{"compound": "(1 0 0)-oriented ordered Cd0.4Zn0.6S0.4Se0.6 surface", "space_group": "Imm2", "system": "4.0 Å film", "method": "r²SCAN", "ionisation energy [eV]": 5.9}
{"compound": "(0 0 1)-oriented Pb3SeTe2 surface", "space_group": "Immm", "system": "13.4 Å film", "method": "PBEsol", "ionisation energy [eV]": 4.6}
{"compound": "ZrSn3Se8", "space_group": "P2/m", "system": "sheet, 2 layers", "method": "r2SCAN+D3(BJ)", "remark": "doubtful: the cell may not be fully relaxed", "ionisation energy [eV]": 6.4}
{"compound": "(0 1 0)-oriented ordered Hg0.5Zn0.5S surface", "space_group": "Pna21", "system": "15.9 Å film", "method": "EV93", "ionisation energy [eV]": 5.5}
{"compound": "β1-potassium hexafluorouranate(IV)", "system": "(10-10) face, 5.7 Å film", "method": "PBEsol", "ionisation energy [eV]": 2.6}
{"compound": "strontium hydride iodide", "space_group": "P4/nmm", "system": "sheet, 1 layer", "method": "r2SCAN+D3(BJ)-ATM", "ionisation energy [eV]": 6.8}
{"compound": "(0 0 1)-oriented germanium ditelluride surface", "space_group": "C2/c", "system": "11.5 Å film", "method": "AM05", "ionisation energy [eV]": 5.2}
{"compound": "MgCu2GeSe4", "space_group": "I-42m", "system": "(100) surface, 8.6 Å film", "method": "r2SCAN+D3(BJ)", "ionisation energy [eV]": 5.4}
{"compound": "UO2Br", "system": "sheet", "method": "optB86b-vdW+U+SOC", "ionisation energy [eV]": 7.4}
{"compound": "(1 0 0)-oriented anhydrous magnesium sulfate surface", "space_group": "I-4", "system": "13.1 Å film", "method": "HSE06", "ionisation energy [eV]": 9.5}
{"compound": "(11-20)-oriented ordered Ga0.6Al0.4P0.2Sb0.8 surface", "space_group": "R3m", "system": "4.2 Å film", "method": "AM05", "ionisation energy [eV]": 4.9}
{"compound": "MgLa2O4", "space_group": "Cmce", "system": "(110) surface, 7.5 Å film", "method": "LDA", "ionisation energy [eV]": 4.9}
{"compound": "InGa2P2Sb", "space_group": "Imm2", "system": "(010) surface, 8.2 Å film", "method": "HSEsol", "ionisation energy [eV]": 4.7}
{"compound": "Pb3SSeTe", "space_group": "C2/m", "system": "(110) surface, 12.4 Å film", "method": "PBEsol", "ionisation energy [eV]": 4.7}
{"compound": "LiGeBiTe3", "space_group": "P3m1", "system": "(11-20) surface, 4.3 Å film", "method": "vdW-DF3-opt2", "ionisation energy [eV]": 4.8}
{"compound": "(1 1 0)-oriented BaMgGe surface", "space_group": "P213", "system": "10.2 Å film", "method": "r²SCAN", "ionisation energy [eV]": 2.5}
{"compound": "zirconium disulphide", "space_group": "R-3m", "system": "sheet, 4 layers", "measured": "ZrS2 (P-3m1): ionisation energy 6.9 eV (single crystal, (001) face, photoemission threshold)", "method": "LDA", "ionisation energy [eV]": 6.4}
{"compound": "(1 0 0)-oriented tetragonal yttrium oxide chloride surface", "system": "5.8 Å film", "method": "LDA", "ionisation energy [eV]": 6.3}
{"compound": "silicon(IV) selenide", "space_group": "P-4m2", "system": "sheet, 3 layers", "method": "rVV10", "ionisation energy [eV]": 4.9}
{"compound": "(1 0 0)-oriented PbClI surface", "space_group": "P4/nmm", "system": "9.5 Å film", "method": "HISS+SOC", "ionisation energy [eV]": 7.2}
{"compound": "Al2BP3", "system": "(100) film, about 7 Å thick (on the ordered crystal's own axes), with Sb for the outermost P", "method": "TASK", "ionisation energy [eV]": 5.1}
{"compound": "ordered MoSe1.6Te0.4", "system": "neutral missing Te atom (VTe) (site 2 of 2) in a sheet, 30-atom cell", "method": "r2SCAN+rVV10", "remark": "doubtful", "ionisation energy [eV]": 5.3}
{"compound": "Sc2SiS", "space_group": "R-3m", "system": "(11-20) surface, 3.7 Å film", "method": "r²SCAN", "ionisation energy [eV]": 4.4}
{"compound": "CuV2F12", "space_group": "P-1", "system": "sheet, 1 layer", "method": "BEEF-vdW", "ionisation energy [eV]": 8.5}